DFT results

| crystal | symmetry | system | experimental value | theory | remark | result |
|---|---|---|---|---|---|---|
| cubic hafnium carbide | Fm3̄m | using the TiC cell parameters | - | DFT (PBEsol) | - | density of states within about 0.2 eV of the Fermi energy 0.124 states/eV per atom |
| trigonal K₂NaCl₃ | P3̄m1 | -1.2% (0001) biaxial strain | - | DFT (PBE) | - | lowest zone-center optical phonon frequency (negative if imaginary) 72.21 cm-1; average high-frequency dielectric constant 2.377; orientationally averaged refractive index in the long-wavelength limit 1.542; birefringence Δn (n_e − n_o) 0.006 |
| cubic Au₃Mg | Pm3̄m | - | - | revPBE | - | calculated bandgap 0.00 eV |
| orthorhombic Tl₂Cu₂SnS₄ | Ibam | +1.2% (100) biaxial strain | - | PET-OMat-S (machine-learned potential) | - | ΔE vs. the undeformed cell 0.618 meV per atom; mean biaxial stress (tension positive) 0.345 GPa |
| KV3Ge2O9 | P63/mmc | - | - | PBE+U | - | average volume per atom 14.3 Å³/atom |
| orthorhombic Al₄PAs₂Sb | Amm2 | - | - | DFT (PBE) | - | K_0 64 GPa |
| antifluorite magnesium plumbide | - | +0.75% (001) biaxial strain | - | DFT-LDA | - | calculated bandgap 0.00 eV |
| rhombohedral ordered Pb₃P₀.₅As₁.₅ | R3̄m | biaxially strained by +1.5% in the (0001) plane, cell otherwise fixed | - | rev-vdW-DF2 | - | calculated bandgap 0.00 eV |
| tetragonal SrPbHf₂O₆ | P4/mmm | - | - | PW91 | - | average volume per atom 14.3 Å³/atom |
| trigonal SnSSe | P3m1 | -2.4% (0001) biaxial strain | - | r²SCAN+D3(BJ) | - | average volume per atom 23.9 Å³/atom |
| SiSnO4 | Cmmm | - | - | hybrid DFT (HSE06) | - | calculated E_g (direct) 3.639 eV |
| orthorhombic In₂AlAs₂Sb | Imm2 | -2.4% (010) biaxial strain | - | DFT (PBEsol) | - | average volume per atom 27.5 Å³/atom |
| hexagonal InC | P6₃mc | - | - | DFT (PBEsol) | without LO-TO splitting | ω_max(Γ) 563 cm-1 |
| silicon-I | - | - | band gap 1.11 eV (300 K) | DFT (r2SCAN) | - | calculated bandgap 0.78 eV |
| cubic iron | Fm3̄m | - | volume 11.58 Å³/atom (diffraction) | DFT (PBE) | doubtful | average volume per atom 10.2 Å³/atom |
| gamma-silicon nitride | - | - | formation enthalpy -776 kJ/mol (powder, oxide melt drop solution calorimetry) | vdW-DF2 | - | formation enthalpy -0.92 eV/atom |
| MoSSe | - | ultrathin sheet, +0.75% in-plane uniaxial strain perpendicular to the shortest lattice vector | - | DFT (PBE) | doubtful | hole effective mass (harmonic mean over directions) 4.059 mₑ |
| HfSnSi2O8 | I-4m2 | - | - | DFT (PBE) | - | formation enthalpy -2.56 eV/atom |
| tetragonal tantalum dioxyfluoride | P4/mmm | uniaxial [001] strain of -1.2% | unstrained TaO2F (Pm-3m): optical gap 4.1 eV (powder, diffuse reflectance) | DFT (PBE) | - | calculated E_g (direct) 2.460 eV |
| orthorhombic ordered Si₀.₅Sn₀.₅ | Pmma | biaxially strained by +1.5% in the (001) plane, cell otherwise fixed | - | DFT (PBE) | - | ΔE vs. the undeformed cell 4.660 meV per atom; mean biaxial stress (tension positive) 1.745 GPa |
| orthorhombic PbGeO₄ | Cmmm | - | - | MACE-MPA-0 (machine-learned potential) | - | K_0 164 GPa |
| monoclinic SiZrO₄ | P2₁ | - | - | DFT (PBE) | - | hole effective mass (harmonic mean over directions) 1.741 mₑ |
| trigonal Mn₂PCl | P3m1 | - | - | DFT (PBEsol) | not the ground state | lattice constant a 3.159 angstrom; length of lattice vector c 7.471 angstrom; density ρ 4.533 g/cm^3; avg. NN distance r_NN 2.251 angstrom |
| orthorhombic calcium carbonate | Pnma | -1% (010) biaxial strain | - | DFT (PBE) | - | average electron effective mass 1.40 mₑ |